First-principles data

* Cs$_{2}$SnBr$_{5}$Cl in I4mm: PBEsol total (electronic + ionic) dielectric constant 6.9
* Hf$_{3}$ZrN$_{4}$ (hafnium zirconium nitride) in Pm-3m, neutral Zr-on-Hf antisite, periodic cell with 32 atoms: WC DOS within ~0.4 eV of E$_{F}$ 0.296 states/eV per atom
* α-WO$_{3}$ in P4/ncc, (100)-oriented surface, thickness t = 5.3 Å: PBEsol calculated lowest direct band-gap energy E$_{dir}$ 2.584 eV; vs experimental value: bulk WO3 (P21/c): smallest direct gap = 3.5 eV (direct optical gap, photoelectrochemical)
* tetragonal HfO$_{2}$, (100)-oriented surface, thickness t = 3.5 Å: LDA average nearest-neighbor distance 1.968 Å, distance between the top and bottom atomic planes of the slab 1.869 Å, closest atom–atom distance 1.968 Å
* Hf$_{2}$ZrTiS$_{8}$ (hafnium zirconium titanium sulfide) in C2/m, two-dimensional crystal, 2-layer: PBE+D3(BJ) calculated lowest direct band-gap energy E$_{dir}$ 0.566 eV
* BiPbP$_{12}$ (bismuth lead phosphide) in P-1: rev-vdW-DF2 (remark: doubtful: the cell and its end members may not have kept one structure) mixing enthalpy with respect to C2/m BiP$_{6}$ and C2/m PbP$_{6}$ 0.723 meV per atom
* intermetallic Ti$_{2}$HgSn in Pmmm, (110)-oriented surface, thickness t = 7.3 Å: revPBE electron work function 4.05 eV
* Pb$_{5}$Sn$_{2}$S$_{4}$Se$_{3}$ in Imm2: r2SCAN heat of formation -0.60 eV per atom
* Nb2S5 in Pmmn, sheet, 2 layers: r²SCAN+D3(BJ) ionization potential 6.89 eV
* SnGeSb4Te8 in C2/m, neutral Te-on-Sb antisite (site 2 of 2), 42-atom cell, from the pure elements: SevenNet-l3i5 (machine-learned potential) (remark: doubtful: it includes the strain energy of another functional's geometry) defect formation energy 0.60 eV
* InGa2N3 in P3m1, Cd substituting for In (site 1 of 2), 1 in 6: PET-OMat-S (machine-learned potential) substitutional energy 1.83 eV
* W3S4Se2 in Cm: r²SCAN+D3(BJ) lattice parameter a 15.67 Å, unit cell dimension b 3.213 Å, lattice parameter c 7.320 Å, mass density 8.218 g/cm3, average nearest-neighbor distance 2.431 Å, β angle of the conventional unit cell 113.3 °
* Sc$_{3}$AlN$_{4}$ (scandium aluminum nitride) in Pm-3m: RPBE heat of formation -1.44 eV per atom
* intermetallic BaHgPb in C2/m, (001)-oriented surface, thickness t = 6.1 Å: PBEsol electron work function 2.70 eV
* intermetallic PtAl$_{4}$ in I4/m, (110)-oriented surface, thickness t = 8.8 Å: PBEsol E$_{surf}$ 0.77 J/m²
* intermetallic SrCaPt$_{2}$Cd in Imm2: SevenNet-0 (machine-learned potential) modulus of rigidity (Hill average) 18.32 GPa, aggregate Young's modulus Y (VRH) 50.46 GPa
* GaAlNAs in P3m1, (11-20)-oriented surface, thickness t = 5.4 Å: PBE average nearest-neighbor distance 2.015 Å, distance between the top and bottom atomic planes of the slab 4.578 Å, closest atom–atom distance 1.815 Å
* Sn$_{3}$GeTe$_{2}$S$_{2}$Se$_{4}$, two-dimensional crystal: LDA (remark: doubtful: the cell and its end members may not have kept one structure) enthalpy of mixing from the two-dimensional end members Sn$_{3}$GeS$_{4}$Se$_{4}$ and Sn$_{3}$GeTe$_{4}$Se$_{4}$ of the same structure type 0.889 meV per atom
* InAlO$_{3}$ (indium aluminum oxide) in R3m: PBEsol heat of formation -2.37 eV per atom
* BaSrZrTiO$_{6}$ in F-43m: rigid-ion Morse (force field) modulus of rigidity (Hill average) 90.66 GPa, aggregate Young's modulus Y (VRH) 231.2 GPa, maximum zone-centre phonon frequency ω$_{max}$ of the modelled cell 890.1 1/cm, isotropic Poisson ratio (VRH) 0.275, polycrystalline longitudinal elastic wave velocity v$_{l}$ 7.166 km s⁻¹, S-wave velocity of the polycrystalline material 3.993 km s⁻¹
* intermetallic LiCu$_{3}$ in I4/mmm, (100)-oriented surface, thickness t = 7.3 Å: PBE average nearest-neighbor distance 2.500 Å, distance between the top and bottom atomic planes of the slab 6.012 Å, closest atom–atom distance 2.450 Å
* Zr$_{3}$Ti$_{10}$Mo$_{2}$N$_{15}$ (zirconium titanium molybdenum nitride) in P1, near pair: r2SCAN DOS within ~0.4 eV of E$_{F}$ 0.377 states/eV per atom
* ZrSn$_{3}$S$_{4}$Se$_{4}$ in P3m1, S-site Cl (site 1 of 4), on 1 of 12 sublattice sites: LDA (remark: doubtful) net spin magnetic moment per cell 0.000 μB, maximum site-projected spin moment 0.000 μB
* rock-salt CsCl in Fm-3m, (110) surface, 9.7 Å film: PBE calculated E$_{gap}$ 4.32 eV; vs experimental value: bulk CsCl (Pm-3m): band gap = 8.3 eV